Computed values

- ZnIn$_{2}$GeAs$_{4}$ (I$\bar{4}$2m, no. 121): HSE06 hybrid DFT computed smallest valence-to-conduction band gap at the same k-point 0.647 eV, hole effective mass m$_{h}$* harmonically averaged over directions 0.099 m_0
- SeOH$_{2}$ (Pca2$_{1}$, no. 29), at 3 GPa: RS-DDH computed smallest valence-to-conduction band gap at the same k-point 3.581 eV
- ScBi3Sb2Te9 (P3m1), +1% uniaxial strain along [11-20], other dimensions held: HSE06+D3 computed smallest valence-to-conduction band gap at the same k-point 0.637 eV, strain energy per atom 0.701 meV per atom, axial stress under uniaxial loading (tensile positive) 0.688 GPa
- beta-InSe (P63/mmc): HSE06+D3 computed smallest valence-to-conduction band gap at the same k-point 1.276 eV; vs lab value: band gap 1.28 eV
- CsRbSn$_{2}$O$_{3}$ (cesium rubidium tin oxide) (R$\bar{3}$m, no. 166), +2.4% shear strain between [1-100] and [0001]: r2SCANh computed smallest valence-to-conduction band gap at the same k-point 1.909 eV
- C$_{6}$H$_{11}$NO$_{2}$ (P$\bar{1}$, no. 2): HSE06+D3(BJ) computed smallest valence-to-conduction band gap at the same k-point 6.618 eV
- CuInTe2 (I-42d), -1% biaxial strain in the (001) plane: r2SCAN0 computed smallest valence-to-conduction band gap at the same k-point 1.838 eV; vs lab value: unstrained CuInTe2 (chalcopyrite, I-42d): band gap 0.96 eV (300 K)
- C$_{24}$H$_{16}$N$_{2}$ (P2$_{1}$/c, no. 14): DD-r2SCANH computed smallest valence-to-conduction band gap at the same k-point 3.220 eV
- Ga$_{2}$Te$_{3}$ (gallium telluride), two-dimensional crystal: PBEsol+D3 computed smallest valence-to-conduction band gap at the same k-point 0.252 eV
- BaAlCuS$_{3}$ (barium aluminum copper sulfide) (Cmcm, no. 63): HSE06 hybrid DFT computed smallest valence-to-conduction band gap at the same k-point 1.736 eV
- Ca$_{3}$Ga$_{3}$Sn$_{2}$VO$_{14}$ (P321, no. 150), on the lattice of Ca3Al3Sn2VO14: DD-r2SCANH computed smallest valence-to-conduction band gap at the same k-point 3.975 eV, median of the energy distribution of optical transitions 10.24 eV
- InAl$_{4}$NAs$_{4}$ (Imm2, no. 44): DFT (PBEsol) computed smallest valence-to-conduction band gap at the same k-point 0.254 eV
- PbS (lead sulfide) (R3m, no. 160): DFT (PBEsol) computed smallest valence-to-conduction band gap at the same k-point 1.668 eV; vs lab value: PbS (rocksalt, Fm-3m): smallest direct gap 0.41 eV (300 K)
- Ga2Al4P3As3 (Pm), -0.5% biaxial strain in the (001) plane: PBEsol+D3(BJ) computed smallest valence-to-conduction band gap at the same k-point 1.315 eV
- Mg$_{2}$Al$_{3}$GaO$_{8}$ (magnesium aluminum gallium oxide) (R$\bar{3}$m, no. 166): r2SCAN0 computed smallest valence-to-conduction band gap at the same k-point 7.887 eV
- C12H8AuN5O3 (C2): r2SCAN+D3(BJ) computed smallest valence-to-conduction band gap at the same k-point 1.503 eV
- CuAu-ordered Ga2PAs (P-4m2), -1% biaxial strain in the (001) plane: GW (G₀W₀@PBE) computed smallest valence-to-conduction band gap at the same k-point 1.727 eV; vs lab value: GaP0.5As0.5 (alloy, F-43m): smallest direct gap 2.04 eV (polycrystal, 1e+17 carriers per cm³, 300 K, electroreflectance)
- HfTi$_{4}$Se$_{10}$ (hafnium titanium selenide) (P$\bar{3}$m1, no. 164): HSE06+D3(BJ) (remark: doubtful) computed smallest valence-to-conduction band gap at the same k-point 0.726 eV
- C$_{7}$H$_{8}$N$_{2}$O$_{2}$ (P$\bar{1}$, no. 2): DSH computed smallest valence-to-conduction band gap at the same k-point 4.994 eV
- beta-AgGaO$_{2}$: mBJ computed smallest valence-to-conduction band gap at the same k-point 1.869 eV; vs lab value: band gap 2.2 eV (powder)
- Pb$_{4}$Zr$_{3}$O$_{10}$ (lead zirconium oxide) (I4/mmm, no. 139): HSE06 hybrid DFT computed smallest valence-to-conduction band gap at the same k-point 3.142 eV
- NaAgO$_{2}$ (sodium silver oxide) (Pmmm, no. 47): evGW@r2SCAN computed smallest valence-to-conduction band gap at the same k-point 3.242 eV
- Ba3AsClBr2 (P4/mmm), on the lattice of Sr3AsClBr2: HSE06 hybrid DFT computed smallest valence-to-conduction band gap at the same k-point 1.062 eV
- MgSn$_{4}$Te$_{5}$ (magnesium tin telluride) (I4/m, no. 87): HSE06 hybrid DFT computed smallest valence-to-conduction band gap at the same k-point 0.872 eV
- Mg$_{2}$Hg$_{4}$SSe$_{5}$ (P3m1, no. 156), -3% biaxial strain in the (0001) plane, other dimensions held: HSE06 hybrid DFT computed smallest valence-to-conduction band gap at the same k-point 0.513 eV
- In$_{2}$Ga$_{4}$Te$_{5}$Se (Cm, no. 8), +3% biaxial strain in the (010) plane, other dimensions held: HSE06+D3 computed smallest valence-to-conduction band gap at the same k-point 1.554 eV, strain energy per atom 6.768 meV per atom, ⟨σ$_{∥}$⟩ (tension positive) 1.173 GPa
- SrScAgTe$_{3}$ (strontium scandium silver telluride) (P2$_{1}$/m, no. 11): PBE0 computed smallest valence-to-conduction band gap at the same k-point 1.811 eV
- stibnite Sb$_{2}$S$_{3}$, -0.75% biaxial strain in the (100) plane: HSE06+D3(BJ) computed smallest valence-to-conduction band gap at the same k-point 1.953 eV; vs lab value: unstrained Sb2S3 (Pnma): smallest direct gap 1.72 eV (single crystal, direct, optical absorption)
- CdAs2 (I4122), -1.6% biaxial strain in the (100) plane: HSE06 hybrid DFT computed smallest valence-to-conduction band gap at the same k-point 1.581 eV, strain energy per atom 2.683 meV per atom, ⟨σ$_{∥}$⟩ (tension positive) -0.955 GPa
- Sr$_{4}$Bi$_{2}$S (strontium bismuth sulfide) (I4/mmm, no. 139): DFT-LDA computed smallest valence-to-conduction band gap at the same k-point 0.298 eV
- CdC2N2S2 (C2/c): B3LYP computed smallest valence-to-conduction band gap at the same k-point 3.994 eV
- C$_{18}$H$_{10}$F$_{3}$NO$_{6}$S$_{4}$ (P$\bar{1}$, no. 2): PBE0 computed smallest valence-to-conduction band gap at the same k-point 2.489 eV